Calculated properties

CoAl in R-3m, +1.5% uniaxial strain along [11-20], other dimensions held; PBEsol; magnetic moment: 0.32 μ_B/atom
bismuth manganese vanadium oxide (BiMnVO$_6$) in No. 102; r2SCAN; magnetic moment: 0.37 μ_B/atom
lead bismuth ruthenium oxide (PbBi$_2$RuO$_6$) in No. 155, under an applied pressure of 6 GPa; mBJ; magnetic moment: 0.20 μ_B/atom
LiNiZr2F11 in C2/m; r2SCAN; magnetic moment: 0.13 μ_B/atom
Pd-Ru-Co compound PdRuCo$_8$ in No. 10, biaxial ε$_∥$ = -2%, (010) plane; rev-vdW-DF2; magnetic moment: 1.23 μ_B/atom
manganese aluminum lead silicide (Mn$_2$Al$_2$PbSi) in No. 99, FM state; rSCAN; magnetic moment: 0.71 μ_B/atom
MnNi$_2$B$_2$O$_6$ in No. 58; PBE+U; magnetic moment: 0.00 μ_B/atom
Mn4Al11 in P-1, +3.6% biaxial strain in the (100) plane; r2SCAN; magnetic moment: 0.56 μ_B/atom
zirconium titanium iron hydride (ZrTiFe$_2$H$_2$) in No. 38; r2SCAN (remark: doubtful); magnetic moment: 0.38 μ_B/atom
molybdenum titanium chromium nitride (MoTiCr$_2$N$_4$) in No. 10, keeping the HfTiCr$_2$N$_4$ lattice; LDA (VWN); magnetic moment: 0.48 μ_B/atom
ruthenium tungsten oxide (RuWO$_5$) in No. 107; LDA; magnetic moment: 0.00 μ_B/atom
MnSeO$_4$ in No. 62; rev-vdW-DF2 (remark: not the ground state); magnetic moment: 0.83 μ_B/atom
Mg-Mn-Sn compound MgMn$_6$Sn$_6$ in No. 191, (0001)-layered antiferromagnetic order; r2SCAN; magnetic moment: 0.00 μ_B/atom
lanthanum yttrium iron oxide (LaYFe$_2$O$_6$) in No. 123; LDA; magnetic moment: 0.59 μ_B/atom
alpha-Fe; LDA; magnetic moment: 2.11 μ_B/atom [experiment: saturation moment per atom = 2.22 μB (magnetization)]
sodium silver cobalt oxide (Na$_3$Ag$_3$CoO$_4$) in No. 186; r2SCAN; magnetic moment: 0.00 μ_B/atom
Co in Fm-3m; r2SCAN+rVV10; magnetic moment: 1.83 μ_B/atom [experiment: saturation moment per atom = 1.7 μB (close-packed cubic)]
chromium tantalum oxide (CrTaO$_4$) in No. 109, biaxial ε$_∥$ = +2.4%, (110) plane; r2SCAN; magnetic moment: 0.50 μ_B/atom
Fe-Co-Pt-Ni compound Fe$_2$Co$_2$PtNi in No. 99, biaxial ε$_∥$ = +3.6%, (001) plane; SCAN; magnetic moment: 1.76 μ_B/atom
MoReS3Se in P3m1; r2SCAN+rVV10; magnetic moment: 0.14 μ_B/atom
silver iron oxide (AgFeO$_2$) in No. 12, keeping the NaFeO$_2$ lattice; PBEsol; magnetic moment: 0.00 μ_B/atom
cubic perovskite BaRuO$_3$, under an applied pressure of 4 GPa; optB86b-vdW (remark: doubtful); magnetic moment: 0.23 μ_B/atom [experiment: BaRuO3 (3C cubic perovskite, Pm-3m) at ambient pressure: saturation moment per atom = 0.16 μB]
LaCrTeO$_6$ in No. 162; PBEsol; magnetic moment: 0.22 μ_B/atom
tungsten vanadium oxide (WV$_3$O$_8$) in No. 47, shear strain of +4.5% between the [010] and [001] directions; PBE; magnetic moment: 0.35 μ_B/atom
Fe-Ni compound Fe$_3$Ni in No. 123; r2SCAN; magnetic moment: 2.26 μ_B/atom
CrMnPGe in No. 8, -3% [100] uniaxial strain; LAK (remark: doubtful); magnetic moment: 0.00 μ_B/atom
CoCu2Ni in Cm; PBEsol; magnetic moment: 0.52 μ_B/atom
potassium manganese phosphide (KMnP) in No. 129, under an applied pressure of 4 GPa; LDA (remark: not the ground state); magnetic moment: 0.42 μ_B/atom
orthorhombic Al₂GdMg in Pnma, No. 62; PBE+U; magnetic moment: 1.92 μ_B/atom
tetragonal PbRuSr₂O₆ in I4/m, No. 87, on the lattice of Sr2RuSnO6; PBE; magnetic moment: 0.22 μ_B/atom
lanthanum ruthenium aluminum oxide (La$_2$RuAlO$_6$) in No. 148, -0.5% [0001] uniaxial strain; PBE; magnetic moment: 0.10 μ_B/atom
hafnium tantalum titanium oxide (HfTa$_2$TiO$_8$) in No. 6, under an applied pressure of 8 GPa; r2SCAN; magnetic moment: 0.08 μ_B/atom